Calculated properties

GGA-PBEsol run on Sc4AsTeSeS (space group P2/m) finished: density of electronic states g(E) within roughly 0.4 eV on either side of the Fermi level = 0.460 states/eV per atom
GGA-PBEsol run on GeTiY (space group I4/mmm) finished: net spin moment = 0.44 μ_B/atom
GGA-PBEsol run on Ni2PdPt2Ru (space group I-4m2) finished: density of electronic states g(E) within roughly 0.4 eV on either side of the Fermi level = 1.486 states/eV per atom, spin polarization around the Fermi energy = -8.55 %, maximum local spin moment = 0.316 Bohr magnetons
r²SCAN run on Rb2CoF4 (space group I4/mmm) finished: cell volume per atom = 16.6 Å³ per atom
SevenNet-l3i5 (machine-learned potential) run on NbNiSi3 (space group Cmmm), under uniaxial strain of +1.6% in the [001] direction finished: E_strain = 1.366 meV/atom, tension-positive uniaxial stress = 1.944 GPa
r2SCAN+D3(BJ) run on stibnite-type bismuth sulphide, under biaxial strain of +3% in the (100) plane, other dimensions fixed finished: electron effective mass m* = 0.41 m_0; vs measured: Bi2S3 (Pnma): electron mass 0.76 m_e (polycrystal, 3.4e+19 carriers per cm³, 295 K)
MACE-MPA-0 (machine-learned potential) run on C5Ca4FeNi2 (space group C2/m), +1.5% (001) biaxial strain (remark: not the ground state) finished: E_strain = 1.796 meV/atom, average in-plane stress (σ_xx + σ_yy)/2 (tensile > 0) = 1.182 GPa
HSE06 run on zinc tungsten oxide (space group I41/a) finished: calculated E_gap = 3.62 eV
r2SCAN+SOC run on Hf4InPd5 (space group P4/mmm) finished: calculated E_gap = 0.00 eV
RPA@r2SCAN run on sodium bismuth disulfide (space group Pm) finished: E − E(R3m order, 40% unlike pairs) = 42.30 meV/atom
r²SCAN run on Y3AlO6 (space group R3) finished: formation energy per atom = -3.68 eV/atom
SevenNet-0 (machine-learned potential) run on AlF6Ir (space group R-3) finished: K_0 = 30 GPa
r2SCAN+rVV10 run on silver chromium thiophosphate (space group P2/c), +2.4% uniaxial deformation along [001], cell otherwise fixed (remark: not the ground state) finished: maximum local spin moment = 3.051 Bohr magnetons, E_strain = 3.806 meV/atom, tension-positive uniaxial stress = 2.553 GPa
MS-PBEl run on B4CrW (space group P6/mmm) (remark: doubtful) finished: cell volume per atom = 8.4 Å³ per atom
LDA run on CdS (space group R3m), +3% uniaxial strain along [1-100] finished: calculated E_gap = 1.12 eV; vs measured: unstrained CdS (P63mc): band gap 2.4 eV (295 K)
r²SCAN run on Cd2GeSe4 (space group C2) finished: cell volume per atom = 27.2 Å³ per atom